ScK3Cl6 in No. 148, Ti on the Sc site, 1 in 4 by GGA-PBEsol → substitutional energy 2.4 eV
Pb5SnS3Se3 in Pm, neutral Sn-on-Pb antisite (site 2 of 5), 24-atom cell, from the pure elements by PET-OMAD-S (machine-learned potential) → formation enthalpy 0.2 eV
Cs2PdI2Cl4 in I4/mmm, (100) surface, 4.0 Å film by HSE06 hybrid DFT → specific surface energy 0.1 J m-2
SrS2O6 in No. 146, nanosheet, 1 layer by N12-SX → conduction band minimum below the vacuum level 1.5 eV
AlZn2PdPt2Ti3(010) slab in No. 38, 6.4 Å film by GGA-PBEsol → WF 4.5 eV
Cu3Ag(110) slab in No. 123, 11.4 Å film by DFT-LDA → WF 4.7 eV
MnKTe2(100) slab in No. 119, 10.7 Å film by HSE06 hybrid DFT (remark: doubtful: it includes the strain energy of another functional's geometry) → specific surface energy 0.4 J m-2
YPSe4 in No. 2 by DFT-LDA → calculated band gap Eg 1.0 eV
AgPt5Mg6 in No. 10 by BLYP (remark: doubtful: it includes the strain energy of another functional's geometry) → heat of formation -0.9 eV/atom
Pt3CaB in No. 187, neutral Pt vacancy defect, 30-atom cell by DFT-LDA → mean density of states in a window of roughly ±0.4 eV centred on EF 0.241 states/eV per atom
Au6RhZr2(010) slab in No. 12, 5.8 Å film by r2SCAN meta-GGA → specific surface energy 1.6 J m-2
ordered Rb2Cd0.5Zn0.5Sn in No. 12, Ag on the Zn site, 1 in 4 by HSE06 hybrid DFT (remark: doubtful: it includes the strain energy of another functional's geometry) → substitutional energy 0.5 eV
Ti2NbHfO8 in No. 25, neutral O vacancy defect (site 5 of 8), 24-atom cell, from the pure elements by HSE06 hybrid DFT (remark: doubtful: it includes the strain energy of another functional's geometry) → formation enthalpy 5.6 eV
VAgCs2S4(010) slab in No. 70, 13.9 Å film by HISS → calculated band gap Eg 2.4 eV
Ti15GdC16 in No. 229 by HSE06 hybrid DFT → mean density of states in a window of roughly ±0.4 eV centred on EF 0.119 states/eV per atom, spin polarization near the Fermi level 1.60 %, largest atomic spin magnetic moment 6.881 Bohr magnetons
CuZr6As2(10-10) slab in No. 189, 12.8 Å film by optPBE-vdW (remark: doubtful: it includes the strain energy of another functional's geometry) → specific surface energy 1.7 J m-2
Ag5F3Br2(100) slab in No. 12, 10.3 Å film by HSEsol+SOC → conduction band minimum below the vacuum level 5.2 eV
InScS2(11-20) slab in No. 166, 7.4 Å film by PET-OMAD-S (machine-learned potential) → specific surface energy 0.6 J m-2
rock-salt PbSe in No. 225, Ni on the Pb site, 1 in 16 by r2SCAN+rVV10 → total magnetic moment per cell 2 Bohr magnetons, largest atomic spin magnetic moment 1.433 Bohr magnetons
Ca3Mg3In8 in C2/m, neutral Mg vacancy (next to 4 In and 4 Mg), 28-atom cell, from the pure elements by r2SCAN meta-GGA → formation enthalpy 0.8 eV
Ba2MgF6 in P-3m1, (10-10) surface, 9.9 Å film by vdW-DF2 → ionisation energy 6.3 eV
ordered Hg0.6Zn0.4Te in No. 5 by Stillinger-Weber (force field) (remark: without LO-TO splitting) → highest phonon wavenumber at q = 0 (without LO–TO splitting) 262 cm-1
Zr3Ta2WC6 in P1, neutral C interstitial, 36-atom cell, from the pure elements by r2SCAN meta-GGA (remark: doubtful: it includes the strain energy of another functional's geometry) → formation enthalpy 5.0 eV
Co2TiP2(11-20) slab in No. 164, 7.2 Å film by r2SCAN meta-GGA → specific surface energy 2.1 J m-2
YLu2ScO6 in R3 by DD-RSH-CAM → calculated max. energy gap near EF 7.593 eV, calculated energy gap between occupied and unoccupied states 7.593 eV
Zn2HgSSe2 in No. 6, Al on the Zn site (site 2 of 4), 1 in 8 by r2SCAN meta-GGA → substitutional energy 0.5 eV
orthorhombic BeSiN2, Nb on the Si site, 1 in 8 by PBEsol+DMFT → highest long-lived on-site d-electron moment in the paramagnetic (PM) phase 0.883 Bohr magnetons, highest instantaneous on-site magnetic moment of the d electrons 1.610 Bohr magnetons
Ba2P(001) slab in No. 227, 6.6 Å film by r2SCAN meta-GGA → specific surface energy 0.3 J m-2
Fe13Si3 in No. 221, Os on the Fe site (site 3 of 4), 1 in 26 by GGA-PBEsol → mean density of states in a window of roughly ±0.4 eV centred on EF 0.963 states/eV per atom, spin polarization near the Fermi level 20.55 %, total magnetic moment per cell 42.86 Bohr magnetons, largest atomic spin magnetic moment 2.479 Bohr magnetons
rhombohedral double perovskite TaBiBa2O6, Al on the Bi site, 1 in 4 by r2SCAN50 (remark: doubtful: the cell isn't fully relaxed) → calculated max. energy gap near EF 6.755 eV, calculated energy gap between occupied and unoccupied states 6.755 eV; vs observed: TaBiBa2O6 (R-3): band gap 3.2 eV (film, 40 nm, optical absorption)
SnTa(001) slab in No. 198, 13.5 Å film by DFT-LDA → WF 4.4 eV
NiCo2VSi5(11-20) slab in No. 156, 3.8 Å film by r2SCAN meta-GGA → nearest-neighbor distance averaged over all atoms 2.264 Å, height difference between the highest and lowest nuclei in the film 2.067 Å, minimum distance between any two atoms 2.178 Å